formula	symmetry	case	method	volume [Å³ per atom]	experimental value
SnSiO4	Pc	+1% uniaxial strain along [010]	DFT-PBEsol	17	-
mohite (Cu2S3Sn)	-	-0.8% axial strain in the [010] direction	DFT (LDA)	19	unstrained Cu2S3Sn (Cc): volume 20.06 Å³/atom (293 K, diffraction)
O8P4Zr7	#2	+0.5% axial strain in the [010] direction	DFT-PBEsol	16	-
NiAl4 intermetallic	#166	-	SevenNet-0 (machine-learned potential)	15	-
CoNiCu intermetallic	#5	(010) biaxial strain, ε = -3%	DFT-PBEsol	10	-
tin oxide (Sn5O6)	#14	-	rev-vdW-DF2	18	-
GeSi9Sn6	#160	-	DFT-PBE	26	-
copper gallium tungsten oxide (CuGaW2O8)	#3	-3.6% axial strain in the [001] direction	r²SCAN+D3(BJ)	10	-
HfSSe	P3m1	-0.75% uniaxial strain along [1-100]	PET-OMAD-S+D3(BJ) (machine-learned potential)	21	-
gadolinium iron zinc carbide (Gd2Fe14Zn3C2)	#12	-	PBE+U	13	-
GeN4O2SiTi2	#1	-	DFT-PBEsol	15	-
copper zinc oxide (CuZn3O4)	#38	-	DFT-PBE	12	-
RuIr intermetallic	#187	-	PET-OMat-S (machine-learned potential)	14	-
B1 AlN	-	-	MS2	8	AlN (P63mc): volume 10.43 Å³/atom (diffraction)
Se2Si	#122	-	r²SCAN+D3(BJ)	26	Se2Si (Ibam): volume 28.25 Å³/atom (diffraction)
TiAlNb5Ru7 intermetallic	#38	-	DFT-PBE	15	-
GeN2Zn	#46	-	PET-MAD-S 1.6 (machine-learned potential)	13	GeN2Zn (Pna21): volume 11.40 Å³/atom (diffraction)
CoFe intermetallic	#65	-	PET-OMat-S (machine-learned potential)	11	CoFe (Pm-3m): volume 11.66 Å³/atom (diffraction)
PbSeSnTe	#11	(100) biaxial strain, ε = +1.2%	DFT (LDA)	29	-
MoAl5	P6322	-	EAM (force field)	17	volume 15.43 Å³/atom (diffraction)
O8Si3Zr	#115	(001) biaxial strain, ε = -1.5%	rigid-ion Morse (force field)	20	-
Na	P63/mmc	-	EAM (force field)	43	volume 37.81 Å³/atom (5 K, diffraction)
Ga2NP	#156	-	revPBE+D3(BJ)	16	-
Mg2AuCu3 intermetallic	#166	(0001) biaxial strain, ε = +0.75%	SevenNet-l3i5 (machine-learned potential)	16	-
GeNi4Si3	#146	(0001) biaxial strain, ε = +1%	DFT (LDA)	11	-
Bi2SSb2Se3Te2	#8	-	DFT (LDA)	28	-
molybdenum chromium boride (MoCrB8)	#12	at 3 gigapascals	PET-OMat-S (machine-learned potential)	8	-
Ni3Cu3Sn2	Amm2	-4.5% biaxial strain in the (001) plane	PET-OMat-S (machine-learned potential)	13	-
SrFe2ZrO6	P4/mmm	-	SevenNet-0 (machine-learned potential)	12	-
Cd2SSe	#166	-	DFT-PBEsol	21	-
TaNbCo6 intermetallic	#187	+1.2% axial strain in the [1-100] direction	DFT-PBEsol	12	-
C5Ge2Si4Sn3	#8	-	DFT-PBE	16	-